orthorhombic intermetallic Mg$_8$Pt$_2$Bi$_3$ (space group Cmmm, no. 65) was studied in PBEsol, where its N(E) within ~0.4 eV of E$_F$ equals 0.328 states/eV per atom.
monoclinic zinc cadmium mercury oxide ZnCd$_3$Hg$_2$O$_6$ (space group Cm, no. 8) was studied in LDA (remark: doubtful: it includes the strain energy of another functional's geometry), where its enthalpy of formation equals -1.1 eV atom⁻¹.
Within PET-OMAD-S (machine-learned potential), Bi substituting for Se (6-fold site) in orthorhombic barium copper selenide BaCu$_4$Se$_3$ (space group Cmcm, no. 63) (1 in 12) is found to have a substitution energy E$_{sub}$ of 1.6 eV.
As measured, MgPt3 (Pm-3m) has a formation enthalpy of -178 kJ/mol (at 298 K, by solution calorimetry). Within r2SCAN+SOC, L12 MgPt$_3$ is found to have an enthalpy of formation of -0.6 eV atom⁻¹.
cubic manganese nickel telluride MnNi$_3$Te$_4$ (space group P$\bar{4}$3m, no. 215) was studied in MS1 (remark: not the ground state), where its calculated energy gap equals 0.0 eV.
Within r2SCAN+SOC, the (10-11) surface of BaSi2 (space group P6/mmm) (11.6 Å film) (remark: doubtful) is found to have a N(E) within ~0.2 eV of E$_F$ of 0.412 states/eV per atom.
W substituting for Si in γ-pentaniobium trisilicide (8.33% W) was studied in r2SCAN-L, where its N(E) within ~0.4 eV of E$_F$ equals 0.664 states/eV per atom.
Within HSE12s, the cubic barium calcium iron oxide Ba$_2$CaFeO$_6$ (110) surface (space group Fm$\bar{3}$m, no. 225) (8.7 Å film) is found to have a net spin moment of 0.4 μB per atom.
Within PBEsol+D3, tetragonal calcium lanthanum selenide CaLaSe$_2$ (space group P4/mmm, no. 123) is found to have a single-crystal elastic constant C33 of 167.2 GPa, a single-crystal elastic constant C44 of 22.09 GPa and a Poisson's ratio (Voigt–Reuss–Hill average) of 0.270.
tetragonal intermetallic MgNbCo$_2$ (space group P4/mmm, no. 123) was studied in r2SCAN, where its net spin moment equals 0.3 μB per atom.
Within OFR2, tetragonal intermetallic Ni$_3$In (space group I4/mmm, no. 139) (remark: doubtful: the average over energy may be far from the value at the Fermi level itself, and can even change the other way) is found to have a N(E) within ~0.2 eV of E$_F$ of 1.425 states/eV per atom.
Within HSE06, the tetragonal Ag$_2$InBS$_4$ (100) surface (space group I$\bar{4}$, no. 82) (11.1 Å film) is found to have a calculated minimum vertical band gap of 2.429 eV.